L12 FePt3 (Pm-3m) by DFT-r2SCAN -> volume 14.7 Å³/atom; vs observed: volume = 14.42 Å³/atom (diffraction)
Ag3Cu, (110) film, about 8 Å thick ({100} on the underlying cubic axes), with Cd for the outermost Ag by DFT-PBEsol (remark: doubtful) -> density of states within about 0.2 eV of the Fermi level 0.284 states/eV per atom